First-principles data

PBEsol run on GdCrO3 [Pnma], N substituting for O (4-fold site), 1 in 24 (remark: not the ground state) finished: unit cell dimension a = 5.518 Å, length of lattice vector b = 7.543 Å, c-axis lattice parameter = 5.262 Å, average distance from the dopant site to its 2 nearest neighbors = 1.853 Å, ΔV_atom/V_atom = -0.272 %
PBEsol run on PtNi4CuAl6 [P4mm], neutral aluminum monovacancy (next to 6 Al, 2 Cu and 6 Ni), 24-atom supercell finished: DOS within ~0.4 eV of EF = 0.439 states/eV per atom
PBEsol run on Ga5N3Se3 [Pmm2] finished: formation energy per atom = -0.4 eV atom⁻¹
r2SCAN run on MnNiSe2O8 [P-3m1] (remark: not the ground state) finished: largest local spin magnetic moment μ_spin = 4.527 μB
r2SCAN run on (100) TiTaMo4 surface [Cmmm], 4.4 Å thick film finished: surface energy σ = 2.9 J/m^2
WC run on MnV2O4 [I4_1/amd] (remark: not the ground state) finished: DOS within ~0.4 eV of EF = 0.749 states/eV per atom, DOS spin polarization near EF = 84.33 %, largest local spin magnetic moment μ_spin = 4.450 μB; vs experimental value: MnV2O4 (Fd-3m): ordered moment = 4.2 μB (for Mn, roughly, at 5 K, by neutron diffraction, on a powder)
HSE06 run on NaLi2BiBr6 [R3], neutral native bismuth interstitial, 40-atom cell, μi = μi(pure element) (remark: doubtful: it includes the strain energy of another functional's geometry) finished: formation enthalpy = 2.8 eV
PBEsol run on InAlAsSb [R3m], neutral native arsenic interstitial, 28-atom cell, μi = μi(pure element) finished: formation enthalpy = 2.3 eV